Simulation summary

r2SCAN-L predicts that cubic Cr3Si (Fm-3m) (+0.8% uniaxial strain along [001]) (remark: doubtful) has a magnetic moment per atom of 0.50 μB per atom.

DFT (r2SCAN) gives cubic HfCo2In (Fm-3m) a magnetic moment per atom of 0.29 μB per atom.

hybrid DFT (HSE06) gives hexagonal VMoSe2Te2 (P-6m2) a magnetic moment per atom of 0.17 μB per atom.

TM predicts that rhombohedral CaMnF6 (R-3) (-1.5% uniaxial strain along [0001]) has a magnetic moment per atom of 0.38 μB per atom.

PBEsol+SOC gives CdI2-type VI2 a magnetic moment per atom of 1.00 μB per atom.

OFR2 predicts that cubic K2TiRuF6 (Fm-3m) (remark: doubtful) has a magnetic moment per atom of 0.20 μB per atom.

DFT (LDA) gives trigonal RbNiSbF6 (P3) a magnetic moment per atom of 0.22 μB per atom.

DFT (r2SCAN) predicts that B2 CoFe (Pm-3m) has a magnetic moment per atom of 2.41 μB per atom. When it is measured, the saturation moment per atom is 2.35 μB (CuZn type, 0 K, ordered state).

DFT (PBEsol) gives monoclinic BaSr2NiS3O (C2/c) a magnetic moment per atom of 0.25 μB per atom.

r2SCAN+D3(BJ) gives 1T-VS2 (+1.2% uniaxial strain along [11-20]) a magnetic moment per atom of 0.33 μB per atom.

r2SCAN+D3(BJ) predicts that triclinic AgO2F6 (P-1) (at 1 GPa) has a magnetic moment per atom of 0.11 μB per atom.

mBEEF gives Mn2Fe3 (Fmmm) a magnetic moment per atom of 1.78 μB per atom.

DFT (PBEsol) gives orthorhombic CrPd2Ni3P3 (Amm2) a magnetic moment per atom of 0.16 μB per atom.

PBEsol+SOC predicts that MoIr2CuAl4 (P4mm) has a magnetic moment per atom of 0.06 μB per atom.

DFT (PBEsol) predicts that hexagonal ZrVP (P-62m) (on the lattice of ZrMoP) has a magnetic moment per atom of 0.32 μB per atom.

DFT (PBEsol) predicts that orthorhombic Gd3C (Immm) has a magnetic moment per atom of 5.69 μB per atom.

r2SCAN+rVV10 predicts that θ-MnN (I4/mmm) has a magnetic moment per atom of 0.00 μB per atom.

BLYP gives orthorhombic Fe2BiSbO8 (Immm) (+0.8% uniaxial strain along [100]) a magnetic moment per atom of 0.00 μB per atom.

MS-B86bl gives Ni7Al (I4/mmm) (-1.5% biaxial strain in the (100) plane) a magnetic moment per atom of 0.43 μB per atom.

HSE12 gives monoclinic CoPt2Ni (P2/m) (+1.2% biaxial strain in the (001) plane) a magnetic moment per atom of 0.89 μB per atom.

PBEsol+D3(BJ) gives orthorhombic CuGeO3 (Pmma) (-1.5% uniaxial strain along [010], other dimensions held) (remark: not the ground state) a magnetic moment per atom of 0.13 μB per atom.

AM05 gives orthorhombic IrPdO4 (Cmmm) (+2.25% biaxial strain in the (001) plane) a magnetic moment per atom of 0.00 μB per atom.

DFT (LDA) predicts that cubic TiCo2Si (Fm-3m) has a magnetic moment per atom of 0.44 μB per atom. In the lab, TiCo2Si (Fm-3m) shows a saturation moment per atom of 0.4725 μB (polycrystal, 2 K, SQUID-VSM saturation magnetization).

DFT (LDA) gives Heusler TaCo2Ga (-1.2% biaxial strain in the (001) plane) a magnetic moment per atom of 0.34 μB per atom.

DFT (PBEsol) gives tetragonal Co2RhAl (P4/mmm) a magnetic moment per atom of 0.85 μB per atom.

hybrid DFT (HSE06) gives triclinic FeC2N2S2 (P-1) a magnetic moment per atom of 0.00 μB per atom.

DFT (PBEsol) gives tetragonal LuCoPO (P4/nmm) (-0.75% biaxial strain in the (001) plane) a magnetic moment per atom of 0.10 μB per atom.

rVV10+SOC gives tetragonal FeCu4S4 (I-42m) a magnetic moment per atom of 0.44 μB per atom.

DFT (PBEsol) predicts that rhombohedral AuCrO2 (R-3m) (remark: not the ground state) has a magnetic moment per atom of 0.75 μB per atom.

MS2 gives hexagonal MnAu5 (P-62m) (at 6 GPa) a magnetic moment per atom of 0.73 μB per atom.

DFT (r2SCAN) gives trigonal FeCu3C6N6 (P-31m) a magnetic moment per atom of 0.06 μB per atom.

DFT (r2SCAN) gives CdHg2MnS4 (Cm) (remark: not the ground state) a magnetic moment per atom of 0.62 μB per atom.